Computed values

YSc3AlN5 (Cm), -0.5% biaxial strain in the (010) plane; DFT (PBEsol); atomic volume: 11 Å^3/atom
CdCl2 (Pnnm); DFT (PBEsol); atomic volume: 24 Å^3/atom [experiment: CdCl2 (R-3m): volume = 24.94 Å³/atom (diffraction)]
Ag2V9O19 (C2/m); PBE+U; atomic volume: 12 Å^3/atom
Ga2AlAs3 (No. 44); SevenNet-l3i5 (machine-learned potential); atomic volume: 24 Å^3/atom
Al3P2As (No. 44); PET-OMat-S (machine-learned potential); atomic volume: 22 Å^3/atom
GaBAsSb (No. 160); rev-vdW-DF2; atomic volume: 20 Å^3/atom
niobia (No. 139); DFT (PBE); atomic volume: 19 Å^3/atom [experiment: Nb2O5 (C2/c): volume = 11.91 Å³/atom (diffraction)]
B1 lead sulphide; SevenNet-0 (machine-learned potential); atomic volume: 27 Å^3/atom [experiment: volume = 26.15 Å³/atom (diffraction)]
PbSi7C8 (No. 6); DFT (LDA); atomic volume: 11 Å^3/atom
Y2InN3 (No. 164); PET-OMat-S+D3(BJ) (machine-learned potential); atomic volume: 14 Å^3/atom
Fe4RhCo3 (No. 123), under biaxial strain of -3.6% in the (001) plane; MACE-MPA-0 (machine-learned potential); atomic volume: 12 Å^3/atom
CdHgTe2 (P3m1), at 1 GPa; DFT (LDA); atomic volume: 33 Å^3/atom
GaAlO3 (No. 31), under biaxial strain of +1% in the (001) plane; DFT (PBE); atomic volume: 14 Å^3/atom
WMoRuO9 (No. 99), under biaxial strain of +2% in the (110) plane; PET-OMat-S (machine-learned potential); atomic volume: 14 Å^3/atom
GaAlNAs (No. 156); DFT (PBE); atomic volume: 17 Å^3/atom
CuPt-ordered GaAlAs2, +1.5% [0001] uniaxial strain; GFN1-xTB (tight binding); atomic volume: 23 Å^3/atom
trigonal tellurium (No. 152), -1.5% [11-20] uniaxial strain; PET-OMAD-S (machine-learned potential); atomic volume: 32 Å^3/atom [experiment: unstrained Te (P3121): volume = 33.99 Å³/atom (diffraction)]
Fe3Al3Se4O4 (No. 160); PET-OMat-S (machine-learned potential); atomic volume: 15 Å^3/atom
Hf2ZrTiO8 (No. 25), +1.5% [100] uniaxial strain; PET-OMAD-S (machine-learned potential); atomic volume: 13 Å^3/atom
zirconium titanate (No. 65), under biaxial strain of +0.8% in the (100) plane; rigid-ion Morse (force field); atomic volume: 12 Å^3/atom
Ti2AlO4 (No. 227), 9 GPa; GFN1-xTB (tight binding); atomic volume: 9 Å^3/atom
Ge4O5 (No. 87); DFT (LDA) (remark: doubtful: it relaxed to a cell whose proportions differ from the given one's by over 8%); atomic volume: 14 Å^3/atom
AlB2N3 (No. 36), 16 GPa; PET-OMat-S (machine-learned potential); atomic volume: 7 Å^3/atom
W3TaS4Se4 (No. 156); GFN1-xTB (tight binding); atomic volume: 18 Å^3/atom